GeIn2Te4, neutral Te_In center in a sheet, simulation box of 28 atoms
functional: DFT-r2SCAN
thickness between the outermost atoms: 10.45 Å

alpha-GaPO4 [No. 152]
functional: DFT-PBEsol
atomic volume: 13.0 Å³/atom
lab value: volume = 12.60 Å³/atom (173 K, diffraction)

Pt3Se4Te2 [No. 156], freestanding sheet, 1L nanosheet
functional: DFT (LDA)
remark: doubtful
workfunction: 5.02 eV

K2As2SnS6 [No. 147]
functional: DFT (LDA)
hole effective mass (harmonic mean over directions): 1.065 m_e

Zr2Pt3S3Se7 [No. 156]
functional: vdW-DF
density of states N(E) averaged over approximately EF ± 0.4 eV: 0.135 states/eV per atom

Sb2Se2Te [No. 160]
functional: DFT (LDA)
remark: doubtful: it includes the strain energy of another functional's geometry
formation energy from the elements: -0.21 eV/atom

ScAlN2 [No. 166], Si_N center, with 25% silicon
functional: DFT-PBE
unit-cell parameter a: 3.059 Å
length of lattice vector c: 17.30 Å
doped-site bond distance d_avg, averaged over the 6 nearest neighbours: 2.753 Å
volumetric strain based on volume per atom: 16.79 %

CsCl-type CoAl(1 1 0), d_slab = 5.9 Å
functional: DFT-PBE
remark: doubtful: it includes the strain energy of another functional's geometry
surface formation energy: 2.13 J/m^2

Y3Si2I [No. 164]
functional: PET-OMat-S (machine-learned potential)
remark: without LO-TO splitting
top zone-centre optical mode: 281 cm⁻¹

WO2 [No. 194], neutral O_i center, simulation box of 24 atoms
functional: PBEsol+U
calculated largest spacing between adjacent energy levels near the Fermi level: 0.953 eV
calculated electronic gap between occupied and empty levels: 0.953 eV

GeSi5N8 [I-4], neutral Si vacancy (site 2 of 2), 28-atom cell
functional: DFT (LDA)
total magnetic moment per cell: 4 μB
maximum local spin moment: 0.398 μB

WMo2(0001) [No. 164], d_slab = 5.4 Å
functional: DFT (LDA)
density of states N(E) averaged over approximately EF ± 0.2 eV: 1.152 states/eV per atom

Ba2BiPbO6 [No. 12]
functional: DFT-r2SCAN
crystal density: 8.047 g cm⁻³
nearest-neighbor distance averaged over all atoms: 2.288 Å
unit-cell parameter a: 10.60 Å
unit-cell parameter b: 6.113 Å
length of lattice vector c: 6.155 Å
β angle of the conventional unit cell: 125.5 degrees

MoSn3S8 [No. 166], Al_Sn center, 1 out of 6
functional: DFT-PBE
remark: doubtful
density of states N(E) averaged over approximately EF ± 0.4 eV: 0.414 states/eV per atom

TaVC(11-20) [No. 156], d_slab = 7.6 Å
functional: DFT-PBEsol
remark: doubtful: it includes the strain energy of another functional's geometry
surface formation energy: 3.68 J/m^2

ScGaInAlO6 [No. 8]
functional: MACE-MPA-0 (machine-learned potential)
Hill shear modulus: 65.15 GPa
Hill-averaged Young's modulus: 169.4 GPa
ω_max(Γ) of the simulation cell: 729.0 cm⁻¹
energy of mixing ΔE_mix (reference states: Sc2InAlO6 and Ga2InAlO6, both in space group Cm): -54.65 meV per atom
VRH Poisson's ratio: 0.300
polycrystalline longitudinal sound velocity: 6.888 km s⁻¹